Calculated properties

rhombohedral CrV<sub>4</sub>(10-11) surface in #166, 10.3 Å slab
functional: HSE06
computed E<sub>g</sub>: 0.0 eV

monoclinic W<sub>4</sub>Mo<sub>4</sub>Nb<sub>2</sub>Ta in #12
functional: PBEsol
computed E<sub>g</sub>: 0.0 eV

monoclinic In<sub>2</sub>Sr<sub>2</sub>O<sub>5</sub>(100) surface in #12, 19.2 Å slab
functional: HSE06
computed E<sub>g</sub>: 2.7 eV

EuCdPb in P63mc, (11-20) surface, 5.0 Å film
functional: r2SCAN
remark: doubtful: so small a gap may close between the k-points
computed E<sub>g</sub>: 0.1 eV

Y2ScAu in Imm2, (010) surface, 10.2 Å film
functional: PBEsol
computed E<sub>g</sub>: 0.0 eV

rhombohedral TcNa<sub>2</sub>I<sub>6</sub> in #148, sheet, layer count 1
functional: LDA
computed E<sub>g</sub>: 0.0 eV

monoclinic NiPd<sub>3</sub>Se<sub>8</sub> in #12, sheet, 2-layer slab
functional: PBEsol
computed E<sub>g</sub>: 0.0 eV

AgBr3 in R-3m, (10-10) surface, 12.1 Å film
functional: HSE06
computed E<sub>g</sub>: 1.0 eV

cubic ScRa<sub>2</sub>SbO<sub>6</sub> in #225
functional: HSE06
computed E<sub>g</sub>: 5.1 eV

orthorhombic barium trisulfide (BaS<sub>3</sub>) in #41, (100) slab, 13.7 Å slab
functional: HISS
computed E<sub>g</sub>: 2.7 eV
observed: BaS3 (P-421m): band gap = 2.51 eV (nanostructure, diffuse reflectance)

monoclinic SbTeSe in #12
functional: HSE06
computed E<sub>g</sub>: 0.6 eV

tetragonal WHfO<sub>4</sub> in #109
functional: r²SCAN+rVV10
computed E<sub>g</sub>: 0.0 eV